Calculated properties

PET-MAD-S 1.6 (machine-learned potential) gives ordered In0.25Ga0.5Al0.25Sb (Amm2) a volume of 30.6 A^3/atom.

SevenNet-0+D3(BJ) (machine-learned potential) gives BaBeO4Si (Cm) a heat of formation of -3.03 eV atom⁻¹.

HISS+SOC predicts that SnGe7Si4 (P1) (+0.8% biaxial strain in the (001) plane) has a theoretical Eg^dir of 1.035 eV, a strain energy Es of 1.822 meV/atom and an average in-plane normal stress (+ tensile, − compressive) of 1.606 GPa.

DFT-PBEsol gives ordered RbMgAs0.5Sb0.5 (P4mm) (remark: without LO-TO splitting) a maximum zone-center phonon frequency (no LO-TO splitting) of 272 cm^-1.

PET-OMat-S (machine-learned potential) predicts that N4Ti3 (R-3m) has a shear modulus (VRH average) of 71.91 GPa, a VRH-averaged elastic modulus E of 194.0 GPa, an elastic stiffness c11 of 397.6 GPa, an elastic stiffness c12 of 177.1 GPa, an elastic stiffness c13 of 144.6 GPa and an elastic stiffness c33 of 257.5 GPa.

PBE0 predicts that BaBiFMg (P4/nmm) (biaxially strained by -1% in the (001) plane) has a theoretical Eg^dir of 2.239 eV. In experiments on unstrained BaBiFMg (LaOAgS-type (1111) tetragonal, P4/nmm), the band gap is 0.9 eV (powder, diffuse reflectance).

DFT-HSE06 predicts that Al3Ca3CuGe2 (P-62m) has a density of electronic states g(E) within roughly 0.2 eV on either side of the Fermi level of 0.172 states/eV per atom.

PET-OMAD-S (machine-learned potential) gives LaO8Si2Ta (I-4m2) an elastic stiffness c44 of 50.05 GPa, a Hill-averaged Poisson ratio of 0.337, a longitudinal wave speed cL in a polycrystal of 6.966 km/s, a transverse elastic wave velocity in the polycrystal of 3.452 km/s and a Debye temperature (elastic) of 506.0 K.

mBEEF gives IrCu2Al3 (P-3m1) a heat of formation of -0.60 eV atom⁻¹.

HISS predicts that BiCd2O6Sb (R-3) has a theoretical Eg^dir of 4.554 eV, a directionally averaged hole effective mass (harmonic mean) of 1.094 m0, a shear modulus (VRH average) of 73.53 GPa, a VRH-averaged elastic modulus E of 191.9 GPa, an elastic stiffness c11 of 297.9 GPa and an elastic stiffness c12 of 139.9 GPa.

vdW-DF-cx gives O2SrZn (P3_121) an elastic stiffness c13 of 79.59 GPa, an elastic stiffness c33 of 137.4 GPa, an elastic stiffness c44 of 28.03 GPa, a Hill-averaged Poisson ratio of 0.389, a longitudinal wave speed cL in a polycrystal of 5.266 km/s and a transverse elastic wave velocity in the polycrystal of 2.247 km/s.

DFT-HSE06 predicts that C2Hf2In2TiV3 (Fmmm) has a theoretical band gap Eg of 0.00 eV.

PET-MAD-S 1.6 (machine-learned potential) gives In2PdZr (P4/mmm) a shear modulus (VRH average) of 42.74 GPa, a VRH-averaged elastic modulus E of 112.8 GPa, an elastic stiffness c11 of 141.2 GPa, an elastic stiffness c12 of 78.51 GPa, an elastic stiffness c13 of 89.52 GPa and an elastic stiffness c33 of 137.8 GPa.

PET-MAD-S 1.6 (machine-learned potential) predicts that AgInSe3Zr (P2_1/m) has a heat of formation of -0.91 eV atom⁻¹.

G0W0+BSE predicts that Ca5O6Sr (C2/m) has a refractive index at λ = 589 nm from the Bethe–Salpeter equation of 1.936.

DFT-r2SCAN predicts that BaGa3In (I-4m2) (biaxially strained by +3% in the (001) plane) has a cell length a of 4.819 Å, a cell parameter along the c axis of 10.80 Å, a ρ_calc of 6.108 g/cc, an average nearest-neighbor distance of 2.866 Å, a shortest In nearest-neighbour distance of 2.798 Å and a longest In bond length in the first coordination shell of 2.798 Å.

DFT-PBEsol gives Al4Pt2Ru (R-3m) a heat of formation of -0.94 eV atom⁻¹.

HISS predicts that Ca3MgO4 (P-43m) has a theoretical band gap Eg of 5.24 eV.

DFT-r2SCAN gives AuNi5Sn6 (R-3) (biaxially strained by -0.75% in the (0001) plane) a volume of 17.7 A^3/atom.

PET-OMAD-S (machine-learned potential) gives LiN3 (R-3m) a lowest optical-branch frequency at the BZ center (negative for an imaginary mode) of 107.7 cm^-1.

DFT-r2SCAN gives CNNb4 (Cmmm) a density of electronic states g(E) within roughly 0.2 eV on either side of the Fermi level of 0.626 states/eV per atom.

DFT-r2SCAN predicts that AlOSc3 (Pmmm) has an electron-phonon interaction constant lambda of 0.295 and an electron mean free path λ (300 K) of 5.969 nm.

PET-OMat-S (machine-learned potential) gives Al4SSb4Zn (R3m) (under +1.12% shear between [0001] and [1-100]) a lowest optical-branch frequency at the BZ center (negative for an imaginary mode) of 36.01 cm^-1.

PET-MAD-S 1.6 (machine-learned potential) gives Ir2Pd3RuZn6 (Cmmm) a shear modulus (VRH average) of 58.90 GPa, a VRH-averaged elastic modulus E of 157.8 GPa, an ω_max(Γ) of the simulation cell of 228.6 cm^-1, a Hill-averaged Poisson ratio of 0.340, a longitudinal wave speed cL in a polycrystal of 4.477 km/s and a transverse elastic wave velocity in the polycrystal of 2.206 km/s.